First-principles data

PtZn7Ni (space group Fmm2) was studied in r²SCAN+rVV10, where its volume equals 13.3 Å3/atom.
Within SOGGA, columbite-type SnO₂ (biaxial ε∥ = -4.5%, (100) plane) is found to have a volume of 11.4 Å3/atom. When unstrained SnO2 (P42/mnm) is measured, the volume is 11.92 Å³/atom (diffraction).
RuCo₂IrRh₂Al₆ (space group Pmm2) was studied in DFT-HSE06, where its volume equals 12.5 Å3/atom.
Na₂Se₅ (space group C2/m) was studied in DFT-HSE06, where its volume equals 25.3 Å3/atom.
AlSCl (space group R3m) was studied in PET-OMAD-S+D3(BJ) (machine-learned potential), where its volume equals 21.9 Å3/atom.
Within DFT-HSE06, NaLiTa2S4 (space group P-3m1) is found to have a volume of 16.5 Å3/atom.
ordered Sn₀.₆Si₀.₄ (space group R3̄m) (biaxial ε∥ = +2%, (0001) plane) was studied in vdW-DF-C09, where its volume equals 30.0 Å3/atom.
Cu₂CdHfSe₄ (space group I4̄2m) ([001] axis strained uniaxially by -1%) was studied in MACE-MPA-0 (machine-learned potential), where its volume equals 25.1 Å3/atom.
YCoGa₅ (space group P4/mmm) was studied in PET-OMat-S (machine-learned potential), where its volume equals 17.5 Å3/atom.
FeCo₂Ni (space group I4̄m2) (biaxial ε∥ = -0.8%, (001) plane) was studied in DFT-r2SCAN, where its volume equals 10.9 Å3/atom.
N (space group C2/c) (under 2 GPa) was studied in r²SCAN+D3(BJ), where its volume equals 15.7 Å3/atom.
Zr₂MnCu (space group Immm) was studied in MACE-MPA-0 (machine-learned potential), where its volume equals 17.0 Å3/atom.
Within DFT-PBEsol, AgZnBi (space group C2/m) (biaxial ε∥ = +1.2%, (010) plane) is found to have a volume of 22.0 Å3/atom.
Within optB86b-vdW, TiFePt2 (space group I4/mmm) is found to have a volume of 14.3 Å3/atom.
Within rVV10, TaTi2S2Se4 (space group Cm) (-1.5% biaxial strain in the (001) plane) is found to have a volume of 21.3 Å3/atom.
Within vdW-DF2, MgBi₂O₆ (space group P3̄1m) is found to have a volume of 14.0 Å3/atom.